Simulation summary

## NbWMo₂S₈ (No. 44), -0.5% (010) biaxial strain
r²SCAN+D3(BJ) results
lattice parameter a: 3.196 angstrom
lattice constant b: 24.47 angstrom
cell parameter along the c axis: 5.543 angstrom
calculated density: 5.555 g/cm3
⟨d_NN⟩: 2.406 angstrom
minimum first-shell distance around S: 2.397 angstrom

## CuAu-I-type GaSb₀.₅As₀.₅
DFT (PBE) results
elastic constant C44: 40.60 GPa
Poisson's ratio ν_H in the Hill approximation: 0.238
Vickers hardness H_V from an empirical formula: 4.918 GPa
polycrystalline longitudinal sound velocity: 4.267 km s⁻¹
transverse elastic wave velocity in the polycrystal: 2.502 km s⁻¹
Θ_D (elastic): 275.9 K

## Sn2GeSiN4 (Pmc21)
DFT (PBEsol) results
calculated smallest valence-to-conduction band gap at the same k-point: 1.272 eV

## baddeleyite-type HfO₂, +0.5% (010) biaxial strain
PET-OMAD-S (machine-learned potential) results
volume per atom: 11.4 Å³/atom
lab value: unstrained HfO2 (P21/c): volume 11.53 Å³/atom (diffraction)

## ε-InSe (No. 187)
optB86b-vdW results
energy relative to the R3m phase: 0.34 meV per atom

## ScCuS₂ (No. 156)
DFT (PBE) results
lattice parameter a: 3.755 angstrom
cell parameter along the c axis: 6.025 angstrom
calculated density: 3.896 g/cm3
⟨d_NN⟩: 2.360 angstrom
minimum first-shell distance around Cu: 2.280 angstrom
maximum first-shell Cu–neighbour separation r_max: 2.326 angstrom
lab value: a = 3.729, c = 6.099 Å (trigonal)

## WSe2, sheet, on the lattice of PtSe2
DFT (PBE) results
remark: doubtful
density of states within about 0.2 eV of the Fermi energy: 0.490 states/eV per atom

## CdZnAsCl (No. 160), at 1 GPa
AM05 results
calculated energy band gap: 0.00 eV